{"compound": "InAlPAs", "space_group": "Pmm2", "system": "(001)-plane biaxial strain: -1.5%", "method": "WC", "calculated minimum direct band gap [eV]": 1.018}
{"compound": "Au2Bi", "space_group": "Fd-3m", "method": "PET-OMAD-S (machine-learned potential)", "isotropic shear modulus μ (Hill approximation) [GPa]": 25.21, "Hill-averaged Young's modulus [GPa]": 70.67, "c11 [GPa]": 147.5, "c12 [GPa]": 106.3, "c44 [GPa]": 28.87, "VRH Poisson's ratio": 0.402}
{"compound": "NaInSe₂", "space_group": "R3̄m", "method": "PET-OMAD-S (machine-learned potential)", "isotropic shear modulus μ (Hill approximation) [GPa]": 22.99, "Hill-averaged Young's modulus [GPa]": 58.03, "c11 [GPa]": 81.35, "c12 [GPa]": 30.30, "c13 [GPa]": 23.66, "c33 [GPa]": 55.81}
{"compound": "WC-type ZrS", "method": "PBEsol", "bulk elastic modulus [GPa]": 154}
{"compound": "Li₂AgPb", "space_group": "F4̄3m", "method": "r2SCAN", "cell volume per atom [Å^3/atom]": 18.7, "experiment": "volume = 18.61 Å³/atom (diffraction)"}
{"compound": "InAl₂P₂As", "space_group": "I4̄m2", "system": "(001)-plane biaxial strain: +3%", "method": "PET-OMAD-S (machine-learned potential)", "cell volume per atom [Å^3/atom]": 23.4}
{"compound": "rock-salt BeO", "method": "PBEsol", "mass density [g/cm^3]": 3.523, "avg. NN distance rNN [angstrom]": 1.806, "a-axis lattice constant [angstrom]": 3.613, "minimum nearest-neighbour distance for Be [angstrom]": 1.806, "experiment": "BeO (wurtzite, P63mc): density = 3.02 g/cm³ (ceramic, 298 K)"}
{"compound": "6H-SiC", "space_group": "P6₃mc", "method": "PBE0@PBE", "calculated minimum direct band gap [eV]": 4.796, "experiment": "SiC (cubic, F-43m): smallest direct gap = 6.0 eV (300 K)"}